DFT results

Formula	Space group	System	Functional	Remark	Result	measured
tetragonal Cu6RbP2	No. 123	-	r2SCAN+rVV10	-	spin polarisation of the current, negative for the minority spin 0.0 %; root-mean-square Fermi velocity 6.13 10⁵ m/s; lowest plasma frequency of any direction 1.09 eV; resistivity times mean free path 16.2 10⁻¹⁶ Ω m²; resistivity times mean free path, along the best axis 11.1 10⁻¹⁶ Ω m²; resistivity times mean free path, along the worst axis 259.1 10⁻¹⁶ Ω m²	-
SbOBr	Pcca	-	r2SCAN meta-GGA	-	energy of formation -1.08 eV per atom	-
trigonal In2HgS2	No. 164	-	r2SCAN+rVV10	-	net moment 0.00 μB per atom	-
Na3BP2	P21/c	-	r2SCAN meta-GGA	-	density 1.73 g/cm³; energy above competing phases 2 meV/atom; cohesive energy 3.18 eV/atom	density = 1.696 g/cm³ (monoclinic, single crystal, X-ray density)
orthorhombic AgCs2I5	No. 25	-	r2SCAN+rVV10	-	net moment 0.00 μB per atom	-
Heusler Ru2TiGa	Fm-3m	-	PBEsol with the coupling to phonons	-	Sommerfeld coefficient γ 11.36 mJ/(mol K²)	-
rhombohedral Nb4HfC3N2	No. 166	-	r2SCAN meta-GGA	-	calculated band gap 0.00 eV	-
Li2MnF5	C2/c	-	r2SCAN+U	-	energy of formation -3.00 eV per atom	-
trigonal PdTeSe	No. 156	-	r2SCAN+rVV10	-	share of sunlight that a flat surface absorbs 28 %; plasmonic quality −ε1/ε2 at 633 nm 0.81; reflectance at 633 nm 75 %; transmittance of daylight through a film 10 nm thick 18 %; contrast of the reflectance between polarisations at 633 nm 7 points; mean ε2 of the transitions between bands from 800 to 2500 nm 51.5	-
rhombohedral Cu3NaS8	No. 148	-	r2SCAN meta-GGA	-	ratio of the second-greatest to the greatest of the three principal plasma energies 1; mean ε2 of the transitions between bands from 800 to 2500 nm 16.4; mean absorption of a small sphere in water from 700 to 1350 nm 24.9 μm² per μm³; mean absorption of a small sphere in water from 400 to 700 nm 15.0 μm² per μm³	-
orthorhombic Ag7Yb2	No. 63	-	r2SCAN meta-GGA	-	shear modulus 29 GPa; Young's modulus 77 GPa	-
CrO(OH)	Pmn21	-	a learned potential, at 300 K with vibrations, on a structure that the potential relaxed and DFT didn't	-	volume at 300 K with vibrations by a learned potential 7.78 Å³ per atom	volume = 7.82 Å³/atom (diffraction)
tetragonal SnCaS2	No. 141	start: r²SCAN	G0W0 from r2SCAN	-	least direct gap by G0W0 from r2SCAN 1.17 eV; excess of the least direct gap over the band gap by G0W0 from r2SCAN 0.03 eV	-
LiMg2Pt	Fm-3m	-	r2SCAN meta-GGA	-	volume 16.2 Å³ per atom	-
Al2Si5P3	I-4m2	-	r2SCAN meta-GGA	-	net moment 0.00 μB per atom	-
NaTi2(AsO4)3	R-3c	-	r2SCAN meta-GGA	-	density 3.52 g/cm³; energy above competing phases -11 meV/atom; cohesive energy 5.02 eV/atom	-
Ba3GaS4Br	I4/mcm	-	r2SCAN+rVV10	-	volume 27.3 Å³ per atom	Ba3GaS4Br (Pnma): volume = 27.56 Å³/atom (153 K, diffraction)
orthorhombic OsRuGe3	No. 60	-	r2SCAN+rVV10	-	lowest optical vibration at Γ 60 cm⁻¹; highest vibration at Γ, with the longitudinal shift 349 cm⁻¹; mean frequency of the polar vibrations 86 cm⁻¹	-
PdPtP4	P2/m	-	r2SCAN+rVV10	-	energy of formation -0.58 eV per atom	-
tetragonal Sn3NiSr	No. 107	-	r2SCAN meta-GGA	-	resistivity at 300 K 21.4 μΩ cm	-
monoclinic VO2F	No. 9	spin-unpolarized	r2SCAN+rVV10	-	density 3.62 g/cm³; cohesive energy 5.55 eV/atom	-
alpha-MoNa2O4	-	-	r2SCAN meta-GGA	-	highest vibration at Γ, without the longitudinal shift 910 cm⁻¹; strongest Raman line between 120 and 400 cm⁻¹ 309 cm⁻¹; scattering efficiency of the strongest Raman line between 120 and 400 cm⁻¹ 100.9 10⁻⁹ per cm and steradian; scattering efficiency of all the Raman lines between 120 and 400 cm⁻¹, longitudinal ones aside 119.7 10⁻⁹ per cm and steradian; share of the strongest Raman line between 120 and 400 cm⁻¹ in the spectrum's area 39 %	highest zone-centre phonon = 888 cm⁻¹ (cubic spinel, powder, 300 K, Raman spectroscopy)
monoclinic MgLi2GeO4	No. 12	-	GGA-PBEsol	-	net moment 0.00 μB per atom	-
Cs2NbO2N	Pnma	-	HSE06 hybrid DFT	-	calculated band gap 3.70 eV	-
cubic Tl2SiF6	No. 225	gap: HSE06, wavelength: 589, thickness: 500	r2SCAN with independent particles and HSE06's gap	-	electronic permittivity by independent particles 2.69	-
orthorhombic CuKO2	No. 63	-	an independent-particle absorption spectrum (r2SCAN, shifted to HSE06's gap)	-	electronic permittivity by independent particles 3.49; long-wave birefringence by independent particles 0.609; long-wave refractive index by independent particles 1.87; Abbe number 13.7; calculated height of the onset of absorption above the band gap 0.56 eV	-
tetragonal AlAgO2	No. 122	-	a calculation of effective masses (r2SCAN on HSE06's structure, without spin-orbit coupling)	or more	hole mass in the heaviest direction 50 mₑ	-
Li2MgPb	Fm-3m	-	r2SCAN with the coupling to phonons	-	Sommerfeld coefficient γ in r2SCAN 2.88 mJ/(mol K²)	-
orthorhombic ordered Zr0.75Ti0.25O2	No. 42	-	r2SCAN meta-GGA	-	energy of formation -3.62 eV per atom	-
rhombohedral SnPtSe	No. 146	-	r2SCAN meta-GGA	-	volume 21.0 Å³ per atom	-
BaCaTl	I4mm	-	GGA-PBEsol	-	density 5.62 g/cm³; states at Fermi level 0.83 per eV per atom	-
monoclinic ordered ZrNI0.5Cl0.5	No. 12	-	HSE06 with spin-orbit coupling	-	excess of the least direct gap over the band gap by HSE06 with spin-orbit coupling 0.82 eV; narrowing of HSE06's band gap by spin-orbit coupling 0.10 eV	-